orthorhombic ZnGaSnSb$_{3}$ (space group Imm2)
functional: r2SCAN
net magnetization: 0.00 μB/atom

tetragonal CsPt$_{4}$Ge$_{4}$ (space group I4/m), (130) face
functional: r2SCAN
γ$_{surf}$: 0.71 J m-2

Ba2Nb15O32 (space group R-3), (10-14) surface
functional: r2SCAN
γ$_{surf}$: 1.20 J m-2

orthorhombic MgSnAsP (space group I2$_{1}$2$_{1}$2$_{1}$), (102) face
functional: r2SCAN+rVV10
γ$_{surf}$: 0.85 J m-2

cubic K$_{2}$Sn$_{2}$S$_{3}$ (space group I2$_{1}$3)
functional: r2SCAN+rVV10
incompressibility: 14 GPa

ZrPdGa2 (space group Cmcm), (112) surface
functional: r2SCAN
E$_{vac}$ − E$_{F}$: 4.29 eV

Pb4SeS3 (space group R-3m)
functional: r2SCAN+rVV10
effective static dielectric constant seen by a point charge: 205.6

orthorhombic Sr$_{2}$GeO$_{4}$ (space group Pna2$_{1}$), H$_\text{i}$ center
functional: derived from the study of a defect (r2SCAN, against HSE06's band edges), and from the study of self-trapping (r2SCAN, with the carrier's self-interaction removed)
energy cost of replacing a hole with a proton: -1.15 eV

tetragonal BaNb$_{5}$O$_{8}$ (space group P4/m)
functional: r2SCAN
incompressibility: 187 GPa

hexagonal RbYTe$_{2}$ (space group P6$_{3}$/mmc)
functional: DD-r2SCANH with spin-orbit coupling
computed electronic band gap: 2.31 eV

SmBi2O4Br (space group P4/mmm)
functional: r2SCAN
incompressibility: 72 GPa

AgBO2 (space group Cc), N on O's site
functional: r2SCAN, against HSE06's band edges
ionisation energy of the defect's deepest level with respect to the closer band edge: 1.30 eV
energy of the defect's acceptor level (E$_{VBM}$ = 0): 1.47 eV
classical capture barrier height in the configuration coordinate diagram: 0.33 eV
E$_{peak}$ of the acceptor emission: 0.81 eV

CsI2 (space group I4/mmm), (001) surface
functional: the study of adsorption in HSE06 (starting from r2SCAN+rVV10's structures)
energy of adsorption of CO from the Heyd–Scuseria–Ernzerhof (HSE06) functional: -0.09 eV

orthorhombic UPt$_{2}$Si (space group Cmcm)
functional: r2SCAN
density: 15.31 g/cm^3
energy relative to the most stable decomposition products: 42 meV/atom
atomization energy per atom: 6.30 eV atom⁻¹
total density of states (TDOS) at E$_{F}$: 0.40 per eV per atom

ZrGe2 (space group Fddd)
functional: r2SCAN
V/N: 18.1 Å^3/atom
observed: ZrGe2 (Cmcm): volume = 17.78 Å³/atom (diffraction)

cubic Zn$_{8}$Se$_{7}$S (space group F-43m)
functional: r2SCAN+rVV10
formation enthalpy: -0.84 eV atom⁻¹

orthorhombic Ca$_{3}$Ga$_{4}$ (space group Immm)
functional: r2SCAN
incompressibility: 39 GPa

cubic Ti$_{3}$AlC$_{4}$ (space group Pm-3m), Ni$_\text{i}$ center
functional: r2SCAN
remark: with the framework broken
binding energy of a single interstitial Ni atom: -2.01 eV

orthorhombic YNb$_{15}$B$_{16}$ (space group Cmm2), (001) face
functional: r2SCAN
γ$_{surf}$: 2.72 J m-2

monoclinic Ag$_{2}$CdSiTeS$_{3}$ (space group Cm)
functional: r2SCAN+rVV10
incompressibility: 55 GPa

orthorhombic Sc$_{3}$RuSi$_{3}$ (space group Pnma)
functional: r2SCAN
mean formation energy of a set of vacancies: 2.29 eV

trigonal Ag$_{8}$Al$_{7}$MoO$_{16}$ (space group P-3m1)
functional: r2SCAN
density: 6.40 g/cm^3
energy relative to the most stable decomposition products: 113 meV/atom
atomization energy per atom: 5.13 eV atom⁻¹

orthorhombic TiCu$_{2}$ (space group Cmcm), (001) face
functional: r2SCAN
remark: on (001), with the saddle 0.31 eV below the gas
NH$_{3}$ dissociation barrier starting from the gas-phase molecule at the r2SCAN level: 0.00 eV

dolomite-type BaTi(BO3)2 (space group R-3)
functional: r2SCAN
density: 4.18 g/cm^3
energy relative to the most stable decomposition products: -8 meV/atom
atomization energy per atom: 6.67 eV atom⁻¹